Calculated properties

According to DFT-HSE06, the (100) surface of Na5InS4 in P21/m (13.4 Å film) has a calculated minimum direct band gap of 2.859 eV. At the DFT-HSE06 level, an Al2 Ga1 P3(110) slab in C2221 (10.4 Å thick layer) shows a calculated minimum direct band gap of 1.720 eV. According to DFT-PBEsol, a N3 W1 Y1(010) slab in Pmc21 (11.8 Å thick layer) has a calculated minimum direct band gap of 1.631 eV. At the MS-B86bl level, Ca1 Ge1 Mg1 in Pnma (remark: doubtful: the gap is so narrow that the bands may be crossed or inverted) shows a calculated minimum direct band gap of 0.134 eV. At the DFT-HSE06 level, the (11-20) surface of HgGa4Sb4Te in R3m (8.7 Å film) shows a calculated minimum direct band gap of 1.510 eV. At the DFT-r2SCAN level, an As1 Co1 O4(110) slab in Imma (6.0 Å thick layer) shows a calculated minimum direct band gap of 1.476 eV. At the DFT-HSE06 level, a Cd1 S2 Zn1(100) slab in Pmn21 (3.9 Å thick layer) shows a calculated minimum direct band gap of 3.692 eV. In experiments on bulk BiNbO4 (P-1), the band gap is 3.36 eV (powder, diffuse reflectance). At the HSE12 level, a bismuth orthoniobate(001) slab in I41/a (8.4 Å thick layer) shows a calculated minimum direct band gap of 4.698 eV. At the DFT-HSE06 level, a Cu1 Se2 Y1(11-20) slab in P3m1 (8.1 Å thick layer) shows a calculated minimum direct band gap of 2.613 eV. At the DFT-r2SCAN level, a Ca2 Sr1 Te3(010) slab in Immm (12.8 Å thick layer) shows a calculated minimum direct band gap of 2.197 eV. At the DFT-HSE06 level, a Mg5 P4 Sr1(11-20) slab in P-3m1 (4.2 Å thick layer) shows a calculated minimum direct band gap of 2.048 eV. At the DFT (LDA) level, the (010) surface of YMoN3 in P21/m (5.4 Å film) shows a calculated minimum direct band gap of 0.952 eV. According to HISS+SOC, a Bi1 O5 Rb1 Sr2(100) slab in Immm (4.2 Å thick layer) has a calculated minimum direct band gap of 3.727 eV. At the DFT-r2SCAN level, a Ca2 S6 Sn1 Zr1(010) slab in P21/c (3.5 Å thick layer) shows a calculated minimum direct band gap of 1.369 eV. According to vdW-DF3-opt1, the (100) surface of ScCuSSe in C2/m (6.2 Å film) has a calculated minimum direct band gap of 0.849 eV. According to DFT-HSE06, a Pb1 S2 Se1 Sn2(110) slab in Cmc21 (17.0 Å thick layer) (remark: doubtful: the cells may differ in a second way, such as a distortion that only some of them made, so their differences needn't come from the stated change) has a calculated minimum direct band gap of 1.683 eV. According to MS0, Ag2InBS4 in I-4 has a calculated minimum direct band gap of 1.740 eV. According to PBEsol+U, an O3 Sn1 Ti1(010) slab in P21/m (7.5 Å thick layer) has a calculated minimum direct band gap of 2.816 eV. At the r2SCAN+D3(BJ) level, the (10-10) surface of K4ZnSb2 in R-3m (8.6 Å film) shows a calculated minimum direct band gap of 0.738 eV. According to DFT-HSE06, a Ca1 O2 Sr1(110) slab in P4/mmm (17.4 Å thick layer) has a calculated minimum direct band gap of 3.670 eV. At the sX-LDA level, a two-dimensional crystal of Al2 Br3 P3 Si2 in P31m (2-layer stack) shows a calculated minimum direct band gap of 2.716 eV. At the MVS level, sodium bisulfide in R3m shows a calculated minimum direct band gap of 4.468 eV. At the DFT-PBEsol level, a F3 In1 Tl1(110) slab in C2/m (16.7 Å thick layer) shows a calculated minimum direct band gap of 2.322 eV. According to HISS+SOC, F6 Hg1 Pb2 in Immm has a calculated minimum direct band gap of 5.050 eV.